Task: estimate the GW (G₀W₀@PBE) result for cubic perovskite MgRbF3 in Pm-3m, #221.
Answer: calculated band gap Eg 11.26 eV

Q: What does DFT (PBE) give for rhombohedral ordered RuGe0.75Si0.25 in R3, #146 ((11-20)-plane biaxial strain: +1%)?
A: The cell parameter along the c axis is 8.416 angstrom, the ρ is 9.328 g/cc, the average distance from each atom to its closest neighbor is 2.453 angstrom, the shortest Ge–X distance (X in the first shell) is 2.457 angstrom, the longest Ge–X distance (X = first-shell neighbor) is 3.068 angstrom and the εzz (z normal to the (11-20) plane) is -0.691 %.

Q: What does PBE+D3(BJ) give for trigonal MoNbSSe3 in P3m1, #156?
A: The ΔHf is -0.84 eV per atom.

Q: What does MACE-MPA-0 (machine-learned potential) give for tetragonal Co9NbTaTi in P4mm, #99 ((100)-plane biaxial strain: +0.8%)?
A: The volume is 12.1 A^3/atom.

Task: estimate the DFT-LDA result for a sheet of W2ReMoO8 (-0.75% biaxial strain in its plane).
Answer: work function 5.19 eV

Task: estimate the CHGNet 0.3.0 (machine-learned potential) result for rhombohedral FeMgO3 in R-3, #148 ((0001)-plane biaxial strain: +4.5%).
Answer: strain energy 24.57 meV per atom and average in-plane stress (σxx + σyy)/2 (tensile > 0) 8.789 GPa

Q: What does LAK give for cubic NbZrPb2O6 in Fm-3m, #225?
A: The DOS within ~0.2 eV of EF is 0.392 states/eV per atom.

Q: What does DFT (PBE) give for a nanosheet of MoS2 (uniaxial strain of +2% parallel to the shortest primitive vector)?
A: The electron affinity is 4.39 eV.

Q: What does r2SCAN+SOC give for a sheet of MoO2?
A: The calculated band gap Eg is 1.03 eV.

Q: What does EAM (force field) give for tetragonal Al6CuAg in P4/mmm, #123 ((001)-plane biaxial strain: +1.6%)?
A: The strain energy is 2.762 meV per atom and the average in-plane stress (σxx + σyy)/2 (tensile > 0) is 1.623 GPa.

Q: What does DFT-LDA give for TiO2(B) ((001)-plane biaxial strain: +1.5%)?
A: The lattice parameter a is 12.26 angstrom, the cell length b is 3.760 angstrom, the cell parameter along the c axis is 6.417 angstrom, the ρ is 3.755 g/cc, the average distance from each atom to its closest neighbor is 1.850 angstrom and the shortest Ti–X distance (X in the first shell) is 1.758 angstrom.
In the lab, TiO2 (C2/m) shows a = 12.179, b = 3.741, c = 6.525 Å (powder, diffraction, on the paper's own axes). In the lab, unstrained TiO2 (TiO2(B), monoclinic, C2/m) shows a density of 3.73 g/cm³.

Q: What does DFT (PBEsol) give for NiAs-type BiNi?
A: The volume is 18.9 A^3/atom.